ordered Hf$_{0.75}$Zr$_{0.25}$N (space group Cmmm, No. 65) / DFT (PBEsol) / longest N–neighbour distance in the first coordination sphere 2.284 angstrom
InAl$_2$GaAs$_3$Sb (space group P1, No. 1), P1 ordering, 54% unlike pairs / DFT (PBEsol) (remark: doubtful: it relaxed to a cell whose proportions differ from the given one's by over 8%) / atomic volume 25.5 Å^3/atom
perovskite SrVO$_3$, FM spin arrangement / DFT (LDA) (remark: doubtful) / net magnetization 0.00 Bohr magnetons per atom
silicon carbide (space group Imm2, No. 44) / DFT (PBEsol) / atomic volume 10.5 Å^3/atom; vs expt.: SiC (24-layer polytype, R3m): volume = 10.37 Å³/atom (diffraction)
ordered In$_{0.5}$Al$_{0.5}$P (space group Pmn2$_1$, No. 31) / DFT (PBEsol) (remark: without LO-TO splitting) / highest optical phonon frequency at Γ 425 cm⁻¹
Ba2MnNiO6 (space group P4/mmm), +1% uniaxial strain along [110] / revPBE / net magnetization 0.40 Bohr magnetons per atom
MnPtNi2 (space group Pmmm), +0.5% uniaxial strain along [001] / DFT (PBE) / net magnetization 1.25 Bohr magnetons per atom
ordered ZnSe$_{0.5}$Te$_{0.5}$ (space group Pmn2$_1$, No. 31) / DFT (PBEsol) / m$_h$* (harmonic average over directions) 0.209 m0 / VRH shear modulus G 25.42 GPa / VRH Young's modulus 66.31 GPa / polycrystalline Poisson's ratio ν (Hill average) 0.304 / longitudinal wave velocity of the polycrystalline aggregate 4.023 km s⁻¹
MnPdNi$_6$ (space group P4/mmm, No. 123) / PET-OMat-S (machine-learned potential) / VRH shear modulus G 79.41 GPa / VRH Young's modulus 207.1 GPa / elastic constant C$_{11}$ 309.2 GPa / elastic constant C$_{12}$ 82.58 GPa / elastic constant C$_{13}$ 144.2 GPa / elastic constant C$_{33}$ 225.9 GPa
Ti$_2$Mo$_2$C$_3$ (space group R3m, No. 160) / DFT (PBEsol) / electronic DOS in a window of about ±0.2 eV centered on the Fermi energy 0.539 states/eV per atom
CaPb$_3$Se$_2$S$_2$ (space group P4/mmm, No. 123) / PET-MAD-S 1.6 (machine-learned potential) / elastic constant C$_{44}$ 18.13 GPa
NiAl$_7$ (space group C2/m, No. 12) / DFT (PBEsol) / atomic volume 15.0 Å^3/atom